Simulation summary

formula & symmetry & case & observed & method & remark & result \\
\hline
tetragonal MnCoZn$_{2}$ & I4/mmm, #139 & at 6 GPa & - & WC & - & net magnetic moment 1.06 μB/atom \\
Hf2Sn3Te10 & P-3m1 & +1% biaxial strain in the (0001) plane & - & rev-vdW-DF2 & - & volume 31.8 Å³/atom \\
Cd2PbSe2Te & P3m1 & - & - & LDA & - & volume 31.6 Å³/atom \\
MgIrCuZn & Pmmm & - & - & SevenNet-l3i5 (machine-learned potential) & doubtful: it relaxed to a cell whose proportions differ from the given one's by over 8% & formation energy -0.24 eV/atom \\
MgPb3Se2Te2 & R3m & - & - & PET-OMat-S (machine-learned potential) & - & elastic constant C44 26.14 GPa; Poisson's ratio (Hill average) 0.292; longitudinal speed of sound in a polycrystal 3.023 km/s; transverse speed of sound in a polycrystal 1.640 km/s; elastic Debye temperature 174.5 K \\
rhombohedral SrZrF$_{6}$ & R$\bar{3}$, #148 & - & - & HSE06+BSE & - & binding energy of the lowest direct exciton 3.892 eV; energy of the lowest bright exciton 6.144 eV; refractive index at 589 nm with excitons 1.446 \\
Rh3Ni & R-3m & - & - & TM & doubtful: it includes the strain energy of another functional's geometry & formation energy 0.05 eV/atom \\
Mo2Ni & I4/mcm & +0.8% biaxial strain in the (001) plane & - & r²SCAN & - & lattice constant a 5.969 Å; lattice constant c 4.745 Å; density 9.845 g/cm³; mean distance to the nearest neighbour 2.494 Å; shortest distance from Mo to its first shell of neighbours 2.555 Å; longest distance from Mo to its first shell of neighbours 2.560 Å \\
tetragonal HfMoNb & I4mm, #107 & - & - & PET-OMAD-S (machine-learned potential) & doubtful: the cell is unstable against strain in DFT & bulk modulus 139 GPa \\
Mg6Si2NF & Fm-3m & - & - & PET-MAD-S 1.6 (machine-learned potential) & - & formation energy -0.77 eV/atom \\
rhombohedral PbZn$_{3}$S$_{3}$Te & R3m, #160 & - & - & r²SCAN & - & calculated band gap 0.54 eV \\
tetragonal Co$_{3}$Sn$_{2}$Pd$_{2}$Ni & P$\bar{4}$m2, #115 & - & - & MACE-MPA-0 (machine-learned potential) & doubtful: it relaxed to a cell whose proportions differ from the given one's by over 8% & formation energy -0.04 eV/atom \\
monoclinic NaAl$_{2}$S$_{3}$I & Cm, #8 & - & - & vdW-DF-C09 & - & calculated smallest direct gap 2.405 eV \\
BaAu2P4 & Fddd & at 6 GPa & BaAu2P4 (Fddd): a = 6.517, b = 8.867, c = 21.844 Å (293 K, diffraction, on the paper's own axes) & HSE & - & lattice constant a 6.473 Å; lattice constant b 8.589 Å; lattice constant c 20.80 Å; density 7.527 g/cm³; mean distance to the nearest neighbour 2.375 Å; shortest distance from P to its first shell of neighbours 2.179 Å \\
trigonal NiPd$_{3}$InSb & P3m1, #156 & - & - & r²SCAN & - & volume 16.2 Å³/atom \\
Ba2SrCaTe4 & P2/m & - & - & TPSSh & - & calculated smallest direct gap 2.159 eV \\
cubic Pb$_{3}$MgO & Pm$\bar{3}$m, #221 & - & - & GGA-PBEsol & - & lowest optical phonon at the zone centre (negative if imaginary) 41.33 cm⁻¹ \\
Ag7Cu & C2/m & - & - & LDA & - & density of states within about 0.2 eV of the Fermi level 0.256 states/eV per atom \\
hexagonal RhPdAs & P$\bar{6}$2m, #189 & +1% uniaxial strain along [0001] & - & r²SCAN & - & mean transverse strain -0.327 % \\
orthorhombic Ga$_{2}$SiO$_{5}$ & Pnma, #62 & at 9 GPa & - & GGA-PBEsol & - & hole mass (harmonic mean over directions) 3.237 m_e \\
hexagonal UReB$_{3}$ & P6$_{3}$/mmc, #194 & +2.4% biaxial strain in the (0001) plane & - & GGA-PBEsol & without LO-TO splitting & highest zone-center phonon frequency 895 cm-1 \\
tetragonal WO$_{3}$ & P4/ncc, #130 & -1.5% uniaxial strain along [001] & unstrained WO3 (P21/c): refractive index 2.3 & TPSSh & doubtful: the cell's symmetry or starting geometry may have kept it from a lower structure & onset of strong absorption (10 per μm) 2.600 eV; reflectance at 589 nm 24.44 %; refractive index at 589 nm 2.956; extinction coefficient at 589 nm 0.020; refractive index at 193 nm 1.139; extinction coefficient at 193 nm 1.908 \\
trigonal GaYN$_{2}$ & P$\bar{3}$m1, #164 & - & - & LDA & - & mean electron effective mass 0.24 m_e \\
9R Li & - & - & Li (Im-3m): Debye temperature 344 K (low-temperature value) & MACE-MPA-0 (machine-learned potential) & - & elastic Debye temperature 360.1 K \\
tetragonal ScPd$_{6}$Bi & P4/mmm, #123 & - & - & AM05 & - & density of states within about 0.2 eV of the Fermi level 0.325 states/eV per atom \\
cubic Rb$_{2}$MnCl$_{6}$ & Fm$\bar{3}$m, #225 & spins tetrahedral & - & LDA & - & net magnetic moment 0.00 μB/atom \\
trigonal In$_{4}$Al$_{2}$PAs$_{5}$ & P3m1, #156 & - & - & GAM & without LO-TO splitting & highest zone-center phonon frequency 405 cm-1 \\
trigonal BaSrIn$_{2}$P$_{2}$ & P$\bar{3}$m1, #164 & on the lattice of BaSrAg2P2 & - & HSE & - & density of states within about 0.2 eV of the Fermi level 0.095 states/eV per atom \\
orthorhombic AgH$_{2}$OCl & Pmma, #51 & +2% biaxial strain in the (001) plane, other dimensions held & - & r²SCAN & - & onset of strong absorption (10 per μm) 4.271 eV; reflectance at 589 nm 8.979 %; refractive index at 589 nm 1.856; extinction coefficient at 589 nm 0.002; refractive index at 193 nm 1.931; extinction coefficient at 193 nm 0.575 \\
CuCN & P6mm & on the lattice of AuCN & - & HSE06+D3 & doubtful: two programs disagree under rev-vdW-DF2 & calculated smallest direct gap 3.538 eV \\
2H-SrNiO$_{3}$ & - & +1.5% uniaxial strain along [1-100] & - & r²SCAN+rVV10 & doubtful & mean electron effective mass 1.38 m_e \\
rhombohedral CrSb$_{2}$Se$_{6}$ & R3, #146 & - & - & LDA & - & net magnetic moment 0.23 μB/atom \\